Computed values

monoclinic ordered Hf<sub>0.5</sub>Zr<sub>0.5</sub>O<sub>2</sub> (space group Pc) (biaxially strained by +0.5% in the (001) plane) was studied in PBE, where its computed VBM–CBM gap equals 3.99 eV.

trigonal AgCuCl<sub>2</sub> (space group P3m1) (biaxially strained by +3.6% in the (0001) plane) was studied in HSE06, where its computed VBM–CBM gap equals 2.12 eV.

rhombohedral Li<sub>16</sub>Nb<sub>2</sub>N<sub>8</sub>O (space group R-3) (+1.6% biaxial strain in (0001), no Poisson relaxation) was studied in HSE06@PBE, where its computed VBM–CBM gap equals 4.50 eV.

Within HSE06, a free-standing 2D crystal of Fe<sub>2</sub>AsI (uniaxially strained in-plane by +0.5%, normal to a shortest lattice vector) is found to have a computed VBM–CBM gap of 0.00 eV.

tetragonal GeBiInTe<sub>4</sub> (space group I-4m2) (under an applied pressure of 2 GPa) was studied in PBE, where its computed VBM–CBM gap equals 0.00 eV.

trigonal AuInSe<sub>2</sub> (space group P3m1) was studied in PBE+D3(BJ)+SOC, where its computed VBM–CBM gap equals 0.00 eV.

hexagonal Mn<sub>3</sub>Sn (space group P6<sub>3</sub>/mmc) (+1% biaxial strain in (0001), no Poisson relaxation) was studied in PBEsol, where its computed VBM–CBM gap equals 0.00 eV.

Within HSE06@PBE, AgNbO3 (space group R3c) is found to have a computed VBM–CBM gap of 3.80 eV. In experiments on AgNbO3 (Pbcm), the band gap is 2.8 eV (polycrystal, UV-vis absorption).